DFT results

AuNiSn2 (R3) by PET-OMat-S (machine-learned potential) (remark: without LO-TO splitting) -> highest phonon wavenumber at q = 0 (without LO–TO splitting) 225 cm-1
hexagonal lanthana (P-3m1), under uniaxial strain of +3% in the [11-20] direction by MACE-MPA-0 (machine-learned potential) (remark: without LO-TO splitting) -> highest phonon wavenumber at q = 0 (without LO–TO splitting) 414 cm-1 [lab value: unstrained La2O3 (P-3m1): highest zone-centre phonon = 408 cm⁻¹ (single crystal, Raman spectroscopy)]
BaZrO2 (R3m) by SevenNet-0 (machine-learned potential) (remark: without LO-TO splitting) -> highest phonon wavenumber at q = 0 (without LO–TO splitting) 561 cm-1
TlNaH2O2 (Pm) by MACE-MPA-0 (machine-learned potential) (remark: doubtful: it relaxed to a cell whose proportions differ from the given one's by over 8%; without LO-TO splitting) -> highest phonon wavenumber at q = 0 (without LO–TO splitting) 3766 cm-1
rocksalt cesium bromide (Fm-3m), (001) in-plane biaxial strain of -1.5% by PBEsol+D3(BJ) (remark: without LO-TO splitting) -> highest phonon wavenumber at q = 0 (without LO–TO splitting) 100 cm-1 [lab value: unstrained CsBr (Pm-3m): highest zone-centre phonon = 76.39 cm⁻¹ (measured phonon dispersion)]
SrGaGeH (P3m1) by PET-OMAD-S (machine-learned potential) (remark: without LO-TO splitting) -> highest phonon wavenumber at q = 0 (without LO–TO splitting) 1117 cm-1
Mg2CdZnO4 (P3m1), (11-20) in-plane biaxial strain of +1% by PET-OMat-S (machine-learned potential) (remark: without LO-TO splitting) -> highest phonon wavenumber at q = 0 (without LO–TO splitting) 598 cm-1
InGa3AlP5 (R3m) by PET-OMat-S (machine-learned potential) (remark: without LO-TO splitting) -> highest phonon wavenumber at q = 0 (without LO–TO splitting) 441 cm-1